Simulation summary

Ba3GeO5 in R3m / r²SCAN / V/N 19.3 Å^3/atom
orthorhombic LuAP / r²SCAN / V/N 9.9 Å^3/atom
rhombohedral Mg$_2$TeSe in #160 / r²SCAN+rVV10 / V/N 29.6 Å^3/atom
tetragonal Ca$_4$Ti$_3$O$_{10}$ in #139 / r²SCAN / V/N 11.8 Å^3/atom
orthorhombic Ba$_2$HfO$_4$ in #55 / r²SCAN / V/N 16.8 Å^3/atom
Li2HfO3 in C2/c / r²SCAN / V/N 9.9 Å^3/atom
tetragonal CaPt$_2$AlSi in #129 / r²SCAN / V/N 17.9 Å^3/atom
Sc2Ti2O7 in C2/m / r²SCAN / V/N 13.1 Å^3/atom
rhombohedral Ba$_6$Co$_2$ON$_6$ in #148 / r²SCAN / V/N 20.8 Å^3/atom
monoclinic RuP$_3$O$_9$ in #15 / r²SCAN / V/N 12.5 Å^3/atom
CsGaS2-mC16 in C2/c / r²SCAN+rVV10 / V/N 30.2 Å^3/atom [measured: volume 30.83 Å³/atom (diffraction)]
monoclinic Fe$_2$AsP$_3$ in #6 / r²SCAN / V/N 13.2 Å^3/atom
pyrochroite manganese hydroxide in #164 / r²SCAN+U+rVV10 / V/N 8.8 Å^3/atom [measured: volume 8.20 Å³/atom (300 K, diffraction)]
cubic barium zirconate / r²SCAN / V/N 14.9 Å^3/atom [measured: volume 14.73 Å³/atom (diffraction)]
tetragonal AgAu$_2$O$_4$ in #88 / r²SCAN / V/N 13.0 Å^3/atom
davemaoite (calcium metasilicate) in #221 / r²SCAN / V/N 9.1 Å^3/atom [measured: CaSiO3 (P-1): volume 12.18 Å³/atom (diffraction)]
orthorhombic Ca$_4$N$_2$S in #63 / r²SCAN / V/N 18.9 Å^3/atom
triclinic copper niobate (CuNb$_2$O$_6$) in #2 / r²SCAN / V/N 12.4 Å^3/atom [measured: CuNb2O6 (Pbcn): volume 11.26 Å³/atom (diffraction)]
CrB-type yttrium monosilicide / r²SCAN / V/N 21.7 Å^3/atom
orthorhombic LuInO$_3$ in #62 / r²SCAN / V/N 12.6 Å^3/atom
W2B in I4/mcm / r²SCAN / V/N 12.3 Å^3/atom [measured: volume 12.26 Å³/atom (diffraction)]
monoclinic SrGeS$_2$ in #6 / r²SCAN / V/N 23.5 Å^3/atom
orthorhombic BaCaMgAsP in #36 / r²SCAN+rVV10 / V/N 27.2 Å^3/atom
tetragonal Li$_3$UO$_4$ in #139 / r²SCAN+U / V/N 10.5 Å^3/atom
Ca2HfS4 in Cmmm / r²SCAN / V/N 24.9 Å^3/atom
pyrochlore cerium zirconate / r²SCAN+U / V/N 14.1 Å^3/atom
orthorhombic MgZnMoO$_4$ in #74 / r²SCAN+U / V/N 11.2 Å^3/atom
orthorhombic indium monosulfide (InS) in #58 / r²SCAN / V/N 24.9 Å^3/atom [measured: volume 23.29 Å³/atom (diffraction)]
monoclinic NaMg(SO$_4$)F in #15 / r²SCAN / V/N 11.4 Å^3/atom
tetragonal VWO$_4$ in #109 / r²SCAN+U / V/N 10.9 Å^3/atom
trigonal InGaSiF$_6$ in #156 / r²SCAN / V/N 15.4 Å^3/atom
orthorhombic TaO(AsO$_4$) in #62 / r²SCAN / V/N 15.8 Å^3/atom